Calculated properties

PBE+D3(BJ) gives VPt2S6 (vanadium platinum sulfide) (space group C2/m) a calculated density of 6.720 g/cm³, an average nearest-neighbour interatomic distance of 2.380 angstrom, a lattice parameter a of 18.04 angstrom, a cell length b of 3.477 angstrom, a unit cell dimension c of 4.991 angstrom and a conventional unit-cell parameter β of 90.00 °.
GGA-PBEsol predicts that SrPbTi2O6 (strontium lead titanium oxide) (space group P4/mmm) has a ΔHf of -2.8 eV per atom.
rigid-ion Morse (force field) gives α-lithia ((110) plane strained biaxially by +2.4%) a ΔE vs. the undeformed cell of 6.275 meV per atom and an average of the two in-plane principal stresses (tension taken as positive) of 4.950 GPa.
rigid-ion Morse (force field) gives TiZrO4 (titanium zirconium oxide) (space group R-3m) (at 10 GPa) an atomic volume of 10 Å³ per atom.
GW (G₀W₀@PBE) gives WMoS2Se2 (space group Pm) (+4.5% uniaxial strain along [100]) a computed direct gap Eg,dir of 1.957 eV. Measurements on WMoS2Se2 (alloy, P63/mmc) find an optical gap of 1.74 eV (nanostructure, UV-Vis absorbance).
DFT-LDA predicts that a 2D slab of S7SeSn2Ti2 (uniaxially strained by +1.6% along a shortest lattice vector) (remark: doubtful) has a ΔE vs. the undeformed cell of 1.399 meV per atom.
r²SCAN gives cubic BZO (at 4 GPa) a computed band gap of 3.8 eV. Experimentally, BaZrO3 (perovskite, Pm-3m) at ambient pressure has a band gap of 5.0 eV (powder, optical spectroscopy).
GGA-PBEsol gives W3Sb7 (tungsten antimonide) (space group Im-3m) a ΔHf of 0.1 eV per atom.